ordered RbLiSe0.5S0.5 [#11], neutral native selenium interstitial, simulation box of 24 atoms / r2SCAN / maximum host-atom displacement Δr_max: 1.237 Å
SnHfO4 [#109], (1 1 0) surface plane, thickness t = 9.6 Å / r2SCAN / mean nearest-neighbor separation: 2.008 Å / slab thickness d between the centres of the outermost atoms: 9.220 Å / closest atom–atom distance: 1.962 Å
ordered In0.8Ga0.2P [#44], selenium on the phosphorus site (next to 4 In), 20% Se doping / r2SCAN / unit-cell parameter a: 4.186 Å / unit cell dimension b: 21.11 Å / c-axis lattice parameter: 5.853 Å / avg. dopant–NN distance (4 neighbors): 2.738 Å / per-atom volume change ΔV/V0: 5.352 %
Sn3HfS8 [#8], bismuth on the tin site (site 3 of 3), 1/6 substitution / PBEsol0 (remark: doubtful) / net spin magnetisation per cell: 0.499 μB / largest atomic spin magnetic moment: 0.061 μB
GaB2AsSb2 [#8] / PBEsol / unit-cell parameter a: 6.623 Å / unit cell dimension b: 11.28 Å / c-axis lattice parameter: 3.788 Å
ordered W0.25Mo0.75Se0.25Te1.75 [#156] / optB86b-vdW / theoretical widest DOS gap near the Fermi level EF: 0.506 eV / theoretical electronic gap between occupied and empty levels: 0.506 eV
ScCuAsCl [#160], two-dimensional crystal, layer number N = 1 / LDA (remark: doubtful) / work function Φ: 3.89 eV
Tl2ZnGeSe4 [I-42m], (100) surface, 7.9 Å film / HSE06@PBE / theoretical direct gap Eg,dir: 1.464 eV
HAlO2, neutral oxygen-site vacancy (4-fold site) in a sheet, simulation box of 32 atoms / WC (remark: doubtful) / IP: 3.55 eV
titanium monosilicide (TiSi) [#65], (0 1 0) surface plane, thickness t = 10.2 Å / PBE / density of states within about 0.2 eV of the Fermi energy: 0.709 states/eV per atom
ordered HfSi0.5Ge0.5Te4 [#8] / PBE+D3(BJ) / volume per atom: 27.6 Å³/atom
AgCuBr2 [#160], (11-20) surface plane, thickness t = 4.1 Å / PBEsol / surface energy per unit area: 0.10 J/m²
Sn2GeSi11C2 [Cm] / PBE / formation energy per atom: 0.35 eV/atom
α-BiB3O6 [C2] / PBEsol0 / theoretical widest DOS gap near the Fermi level EF: 5.914 eV / theoretical electronic gap between occupied and empty levels: 5.914 eV [measured: band gap = 4.55 eV (single crystal)]
GeCrTe3 [R-3], sheet, 1 layer / PBE+D3(BJ) / IP: 4.81 eV
CdBaO2 [#123] / PBEsol (remark: doubtful: it includes the strain energy of another functional's geometry) / E_mix (ref. BaO and CdO, both Fm-3m): 208.4 meV/atom